DFT results

We ran GGA-PBEsol on TaVSe₅ (tantalum vanadium selenide) [I4mm] (on the lattice of TaNbSe5) and found that its density of states within about 0.2 eV of the Fermi level is 0.603 states/eV per atom, its spin polarisation near the Fermi level is 38.99 % and its largest spin moment on one atom is 0.939 μB.
We ran DFT-LDA on tetragonal germanium disulfide [I4̄2d] (-1.5% biaxial strain in the (110) plane, other dimensions held) and found that its mean electron effective mass is 0.58 electron masses.
We ran PET-OMAD-S (machine-learned potential) on GeSi3 [P-4m2] and found that its volume is 21 Å³ per atom.
When Pb4SSe2Te [Pmm2] (at 1.5 GPa) is calculated with GGA-PBEsol, the lattice constant a is 4.307 Å, the lattice constant b is 12.16 Å, the lattice constant c is 4.314 Å, the density is 8.425 g/cm³, the mean distance to the nearest neighbour is 2.963 Å and the shortest distance from Pb to its first shell of neighbours is 2.892 Å.
We ran r²SCAN on NbW₂MoSe₈ (niobium tungsten molybdenum selenide) [Imm2] (+1.5% biaxial strain in the (010) plane) (remark: doubtful) and found that its density of states within about 0.4 eV of the Fermi level is 0.259 states/eV per atom.
We ran PET-OMat-S (machine-learned potential) on chalcopyrite copper gallium diselenide (remark: without LO-TO splitting) and found that its highest zone-center phonon frequency is 230 cm⁻¹. In the lab, it shows a highest zone-centre phonon of 257 cm⁻¹ (polarised infrared reflectivity).
When In2NP [R3m] (+1% biaxial strain in the (0001) plane) is calculated with GGA-PBE, the lattice constant a is 3.919 Å, the lattice constant c is 38.34 Å, the density is 5.364 g/cm³, the mean distance to the nearest neighbour is 2.321 Å, the shortest distance from N to its first shell of neighbours is 2.185 Å and the longest distance from N to its first shell of neighbours is 2.338 Å.
We ran PET-OMat-S (machine-learned potential) on Ba₄OBr₆ [P6₃mc] (-1.5% uniaxial strain along [0001]) and found that its volume is 35 Å³ per atom.